- CaMg2As2O8 (P-3, trigonal): DD-RSH-CAM computed bandgap 8.4 eV
- Pb4CdSe5 (lead cadmium selenide) (R-3m, rhombohedral): B1WC computed bandgap 0.8 eV
- intermetallic Cr3Co4Zn (R-3m, rhombohedral): DFT (LDA) computed bandgap 0.0 eV
- intermetallic NbMoV4 (I-4m2, tetragonal): DFT (r2SCAN) computed bandgap 0.0 eV
- intermetallic Nb10SnPb (C2/m, monoclinic), ε_[100] = -0.75%, uniaxial: hybrid DFT (HSE06) computed bandgap 0.0 eV
- Sr3CaBr8 (I4/mmm): hybrid DFT (HSE06) computed bandgap 5.2 eV
- Ag2Al2Se2TeS (P1), at 6 GPa: SCAN computed bandgap 1.8 eV
- Sn2GeC5 (P3m1): DFT (LDA) computed bandgap 0.0 eV
- Li3Sb (Fm-3m): hybrid DFT (HSE06) computed bandgap 1.2 eV; vs measured: band gap = 1.25 eV (β)
- intermetallic TiCuZnSn (Pmmm, orthorhombic): optB88-vdW computed bandgap 0.0 eV
- Ta3Cr (Immm), on the lattice of V3Cr: hybrid DFT (HSE06) computed bandgap 0.0 eV
- Au2GeSiS4 (Fmm2), on the lattice of Ag2GeSiS4: DFT (r2SCAN) computed bandgap 1.2 eV
- Si5CGe4 (I-4m2, tetragonal), external pressure of 6 GPa: hybrid DFT (HSE06) computed bandgap 0.0 eV
- intermetallic NbCu3 (I4/mmm, tetragonal): WC computed bandgap 0.0 eV
- Sn3S2SeTe3 (R3): HISS computed bandgap 0.0 eV
- Au3CuCl4 (gold copper chloride) (I-42m, tetragonal), lattice parameters set to Ag3CuCl4 values: SOGGA11-X computed bandgap 2.9 eV
- YNbO4 (yttrium niobium oxide) (P2/c, monoclinic): DD-r²SCANH computed bandgap 5.8 eV; vs measured: YNbO4 (monoclinic fergusonite, C2/c): band gap = 4.55 eV (powder, UV-vis diffuse reflectance)
- Bi2TeO6 (Ccce, orthorhombic): evGW@r²SCAN computed bandgap 3.3 eV
- ordered YZrGe0.5Si0.5 (P4mm, tetragonal): hybrid DFT (HSE06) computed bandgap 0.0 eV
- KLaPbF6 (potassium lanthanum lead fluoride) (P3, trigonal): DFT (LDA) computed bandgap 5.0 eV
- ordered Sn0.5Ge0.5S0.25Se0.75 (R3m, rhombohedral): HSEsol computed bandgap 0.4 eV
- intermetallic NbGa (Cmcm, orthorhombic): HISS computed bandgap 0.0 eV
- intermetallic Y2ZrIn2 (Immm, orthorhombic): DFT-PBEsol computed bandgap 0.0 eV
- KZnSb (potassium zinc antimonide) (P63/mmc, hexagonal): DFT-PBEsol computed bandgap 0.6 eV